{"formula": "Ga5AlP6", "sg": "Cm, monoclinic", "case": "+2% biaxial strain parallel to (001)", "xc": "PET-OMAD-S+D3(BJ) (machine-learned potential)", "strain-induced change in total energy [meV atom⁻¹]": 8.743, "mean in-plane stress σ_∥ (positive = tensile) [GPa]": 3.478}
{"formula": "SnTeO4", "sg": "Cmmm, orthorhombic", "xc": "MACE-MPA-0+D3(BJ) (machine-learned potential)", "V/N [Å³/atom]": 14}
{"formula": "K4ClBr3", "sg": "Cmmm, orthorhombic", "xc": "PET-MAD-S 1.6 (machine-learned potential)", "lowest q = 0 optical phonon frequency ν_opt (minus sign if imaginary) [cm-1]": -50.60}
{"formula": "tungsten(VI) sulfide", "sg": "P6/mmm, hexagonal", "xc": "DFT-PBE", "bulk modulus B_0 [GPa]": 73}
{"formula": "Li4In2GaAs", "sg": "R-3m, rhombohedral", "case": "+1.6% [11-20] uniaxial strain", "xc": "SevenNet-0 (machine-learned potential)", "strain-induced change in total energy [meV atom⁻¹]": -0.547, "uniaxial stress σ (positive in tension) [GPa]": -0.383}
{"formula": "Pt3SeS5", "case": "sheet, +1.5% biaxial strain in its plane", "xc": "DFT-PBEsol", "avg. NN distance r_NN [Å]": 2.401, "thickness between the outermost atoms [Å]": 2.510, "smallest first-neighbour distance of selenium [Å]": 2.492, "largest Se–ligand distance in the first coordination shell [Å]": 2.492}
{"formula": "InTe", "case": "sheet", "xc": "DFT (LDA)", "IP [eV]": 5.7}
{"formula": "AuAgSn2", "sg": "P-3m1, trigonal", "xc": "vdW-DF-cx", "DOS near E_F (about ±0.2 eV) [states/eV per atom]": 0.366, "Fermi velocity averaged over the Fermi surface [10⁵ m/s]": 10.52}
{"formula": "MgGd4Rh", "sg": "F-43m", "xc": "PBE+U", "V/N [Å³/atom]": 28}
{"formula": "vacancy-ordered double perovskite cesium hexachlorotellurate(IV)", "case": "+2% biaxial strain parallel to (001)", "measured": "unstrained Cs2TeCl6 (Fm-3m): optical gap = 2.51 eV (powder, optical absorption edge)", "xc": "DFT (LDA)", "theoretical band-gap energy [eV]": 2.6}
{"formula": "SnCdO2", "sg": "P4mm, tetragonal", "case": "constrained to the SnZnO2 lattice", "xc": "PBE+D3(BJ)", "avg. NN distance r_NN [Å]": 2.195, "average distance from the Cd site to its 4 nearest neighbors [Å]": 2.231}
{"formula": "Ta2WMo2", "sg": "C2/m, monoclinic", "case": "+0.5% biaxial strain parallel to (001)", "xc": "PET-MAD-S 1.6 (machine-learned potential)", "strain-induced change in total energy [meV atom⁻¹]": 0.757, "mean in-plane stress σ_∥ (positive = tensile) [GPa]": 1.447}
{"formula": "KAgH2O2", "sg": "Pma2, orthorhombic", "xc": "DFT-PBEsol", "hole effective mass (harmonic mean over directions) [m₀]": 1.392}
{"formula": "beta-HGaO2", "measured": "HGaO2 (Pnma): formation enthalpy = -705.1 kJ/mol (powder, from solubility measurements and heat-capacity entropy)", "xc": "DFT-PBE", "formation enthalpy [eV atom⁻¹]": -1.5}
{"formula": "Sr3Mg3N4", "sg": "P2/m", "case": "on the lattice of Ca3Mg3N4", "xc": "DFT-PBEsol", "theoretical band-gap energy [eV]": 0.0}
{"formula": "CuCd4As3", "sg": "P-6m2, hexagonal", "xc": "rSCAN", "DOS near E_F (about ±0.2 eV) [states/eV per atom]": 0.276}
{"formula": "HInO2", "sg": "Pmn21, orthorhombic", "measured": "volume = 9.80 Å³/atom (diffraction)", "xc": "PET-OMat-S (machine-learned potential)", "V/N [Å³/atom]": 10}
{"formula": "InGaP2", "sg": "P3m1, trigonal", "measured": "InGaP2 (phase not stated): band gap = 1.83 eV (p-type layer in tandem cell)", "xc": "GW (G₀W₀@PBEsol)", "theoretical band-gap energy [eV]": 1.4}
{"formula": "Cu4AlGa3O8", "sg": "P-3m1, trigonal", "xc": "DFT-PBE", "theoretical band-gap energy [eV]": 0.9}
{"formula": "Sr2AlTaO6", "sg": "P4/mmm", "case": "+1% uniaxial strain along [100]", "xc": "PET-MAD-S 1.6 (machine-learned potential)", "strain-induced change in total energy [meV atom⁻¹]": 1.126, "uniaxial stress σ (positive in tension) [GPa]": 2.986}
{"formula": "TmLa", "sg": "P-6m2, hexagonal", "xc": "DFT-PBE", "lattice constant a [Å]": 3.733, "c-axis lattice parameter [Å]": 5.977, "density [g/cm3]": 7.088, "avg. NN distance r_NN [Å]": 3.685, "smallest first-neighbour distance of lanthanum [Å]": 3.685, "largest La–ligand distance in the first coordination shell [Å]": 3.733}
{"formula": "Pb2HfTiO6", "sg": "P4mm, tetragonal", "case": "+0.75% biaxial strain parallel to (100)", "xc": "PBEsol+U", "hole effective mass (harmonic mean over directions) [m₀]": 0.538, "strain-induced change in total energy [meV atom⁻¹]": 1.045, "mean in-plane stress σ_∥ (positive = tensile) [GPa]": 1.647}
{"formula": "CuPt-type InGaAs2", "case": "+1.2% biaxial strain parallel to (0001)", "xc": "PET-OMat-S (machine-learned potential)", "V/N [Å³/atom]": 27}
{"formula": "GeBi2Se4", "case": "freestanding sheet", "xc": "DFT (LDA)", "remark": "doubtful", "IP [eV]": 5.0}
{"formula": "W6Mo", "sg": "Fmmm, orthorhombic", "case": "-1% biaxial strain parallel to (010)", "xc": "DFT-PBEsol", "largest W–ligand distance in the first coordination shell [Å]": 2.737, "(010) out-of-plane strain [%]": 0.851}
{"formula": "cubic NaTaO3", "sg": "Pm-3m", "case": "+3% uniaxial strain along [001]", "xc": "DFT (r2SCAN)", "lowest q = 0 optical phonon frequency ν_opt (minus sign if imaginary) [cm-1]": -203.7}
{"formula": "W3Mo", "sg": "P2/m, monoclinic", "case": "+1.5% axial strain along [100] at fixed cross-section", "xc": "WC", "DOS near E_F (about ±0.2 eV) [states/eV per atom]": 0.498}
{"formula": "ferrous telluride", "case": "freestanding sheet", "xc": "hybrid DFT (HSE06)", "magnetic moment [Bohr magnetons per atom]": 1.3}
{"formula": "ScAg4", "sg": "I4/m, tetragonal", "xc": "DFT-PBE", "theoretical band-gap energy [eV]": 0.0}
{"formula": "titanium orthosilicate", "sg": "F222, orthorhombic", "xc": "DFT-PBE", "remark": "doubtful", "hole effective mass (harmonic mean over directions) [m₀]": 2.286}
{"formula": "defect chalcopyrite cadmium gallium telluride", "xc": "DFT (LDA)", "theoretical lowest direct band-gap energy E_dir [eV]": 0.868}
{"formula": "CuMnSeTe", "sg": "Fmm2, orthorhombic", "xc": "DFT-PBE", "remark": "not the ground state; doubtful: it includes the strain energy of another functional's geometry", "formation enthalpy [eV atom⁻¹]": -0.1}